First-principles data

We ran PBEsol on CoNiSn (No. 189) and found that its formation enthalpy is 0.07 eV/atom.
We ran MACE-MPA-0 (machine-learned potential) on Nb3W3Mo2 (No. 35) and found that its formation enthalpy is -0.04 eV/atom.
When Pd3Cu7 (C2/m) is calculated with PBEsol, the formation enthalpy is -0.10 eV/atom.
We ran OFR2 on YSnGe (No. 194) (remark: doubtful: it includes the strain energy of another functional's geometry) and found that its formation enthalpy is -0.38 eV/atom.
When HgBe4S5 (I-4) is calculated with PBEsol, the formation enthalpy is -0.88 eV/atom.
We ran LDA on Ti2Ni4InGa (No. 123) and found that its formation enthalpy is -0.32 eV/atom.
We ran RPA@r²SCAN on ScAgO2 (P3m1) and found that its formation enthalpy is -2.42 eV/atom.
When YPtPO (P4/nmm) is calculated with AM05, the formation enthalpy is -1.87 eV/atom.
We ran PET-OMat-S (machine-learned potential) on CsCl-type TaRu and found that its formation enthalpy is -0.28 eV/atom.
When Mn7InN2 (No. 123) is calculated with PBEsol (remark: doubtful), the formation enthalpy is -0.23 eV/atom.
When MgCd2HgSe4 (P3m1) is calculated with HSE06, the formation enthalpy is -0.80 eV/atom.
We ran PBEsol on Cu3In2 (P-3m1) and found that its formation enthalpy is 0.01 eV/atom.
We ran PET-OMat-S (machine-learned potential) on Ti4Pt5Al (No. 123) and found that its formation enthalpy is -0.93 eV/atom.
When BeCd3TeS3 (Amm2) is calculated with SCAN, the formation enthalpy is -0.73 eV/atom.
When PtAlIn (No. 129) is calculated with RPA@r²SCAN, the formation enthalpy is -0.71 eV/atom.
Experimentally, PbSe (Fm-3m) has a formation enthalpy of -99.2 kJ/mol (give or take 0.031, by oxide-melt solution calorimetry). When B2 PbSe is calculated with HSE06, the formation enthalpy is -0.34 eV/atom.
When AuSbSn (R-3m) is calculated with BEEF-vdW, the formation enthalpy is -0.01 eV/atom.
When BaSn2Te3 (P-3m1) (P-3m1 order with 17% unlike pairs) is calculated with PET-OMAD-S (machine-learned potential), the formation enthalpy is -0.74 eV/atom.
When TaCo (No. 51) is calculated with SevenNet-l3i5 (machine-learned potential), the formation enthalpy is -0.16 eV/atom.
When Ba2Pd3P3 (No. 71) is calculated with MACE-MPA-0 (machine-learned potential), the formation enthalpy is -0.84 eV/atom.
When K2HgSiTe4 (No. 132) (P-42m order with 0% unlike pairs) is calculated with PBEsol+D3(BJ) (remark: doubtful: it includes the strain energy of another functional's geometry), the formation enthalpy is -0.44 eV/atom.
When RuNi3Co2 (No. 156) is calculated with LDA (remark: doubtful: it includes the strain energy of another functional's geometry), the formation enthalpy is 0.13 eV/atom.
When PbSn2ZnTe4 (P4mm) is calculated with optB88-vdW (remark: doubtful: it includes the strain energy of another functional's geometry), the formation enthalpy is -0.27 eV/atom.
We ran PET-OMat-S (machine-learned potential) on Mn3Ru3Pt2Ni2 (No. 99) (remark: not the ground state) and found that its formation enthalpy is -0.03 eV/atom.
When SrYMg4Pt2 (No. 38) is calculated with PBEsol, the formation enthalpy is -0.61 eV/atom.
When La2AgSi2 (No. 12) is calculated with vdW-DF-cx (remark: doubtful: it includes the strain energy of another functional's geometry), the formation enthalpy is -0.62 eV/atom.
When A15 Cr3Ru is calculated with LDA, the formation enthalpy is 0.09 eV/atom.
When V3MoC4 (P4/mmm) is calculated with HSE06, the formation enthalpy is -0.37 eV/atom.
We ran SCAN on Hf6Si2BC (C2/m) (remark: doubtful: it includes the strain energy of another functional's geometry) and found that its formation enthalpy is -0.74 eV/atom.
When Sr3TaN3 (No. 63) is calculated with r²SCAN, the formation enthalpy is -1.14 eV/atom.
When Pb4SSe2Te (No. 160) (R3m order with 30% unlike pairs) is calculated with HSE06, the formation enthalpy is -0.55 eV/atom.
When Pb2TiSnO6 (No. 25) is calculated with LAK (remark: doubtful: it includes the strain energy of another functional's geometry), the formation enthalpy is -2.16 eV/atom.